First-principles data

- CuNiLa2 (Amm2, No. 38): OFR2 (remark: doubtful: it includes the strain energy of another functional's geometry) energy relative to the P21/m structure 7.39 meV/atom
- pyrite-type PtN2: mTASK electron effective mass 0.50 electron masses
- In2TeSe (P-6m2, No. 187): MACE-MPA-0+D3(BJ) (machine-learned potential) (remark: without LO-TO splitting) highest zone-center phonon 206 cm⁻¹
- Al4Au3La2Ge (P-4m2, No. 115), under uniaxial strain of -3% in the [100] direction, other dimensions fixed: DFT (r2SCAN) density of states within about 0.2 eV of the Fermi level 0.348 states/eV per atom, energy relative to the unstrained cell 9.038 meV/atom, uniaxial stress, positive in tension -4.979 GPa
- TlK2PO4 (Imm2, No. 44), -0.75% (001) biaxial strain: hybrid DFT (HSE06) longest distance from O to its first shell of neighbours 1.551 Å, strain normal to the (001) plane 0.457 %
- Al5InPAs5 (P3m1, No. 156): DFT (LDA) calculated band gap 0.99 eV
- Cd3HgS4 (R3m), +1% biaxial strain in the (11-20) plane: SevenNet-0 (machine-learned potential) volume 26.7 Å³ per atom
- 1T-TaS2, -1.5% [11-20] uniaxial strain: r2SCAN+D3(BJ) volume 19.2 Å³ per atom; vs measured: unstrained TaS2 (Fmm2): volume = 35.06 Å³/atom (diffraction)
- Mo4Ru3 (I4/mmm, No. 139), at the lattice parameters of W3Mo4: DFT (LDA) density of states within about 0.2 eV of the Fermi level 1.270 states/eV per atom
- Cd2RbCsSbP (P-3m1, No. 164): PET-OMat-S (machine-learned potential) bulk modulus 22 GPa
- Ba2PrRuO6 (P4/mmm), P4/mmm order with 67% unlike pairs: hybrid DFT (HSE06) magnetic moment 0.30 μB per atom
- Bi2MnPb3O9 (P-3m1, No. 164): HSEsol volume 13.9 Å³ per atom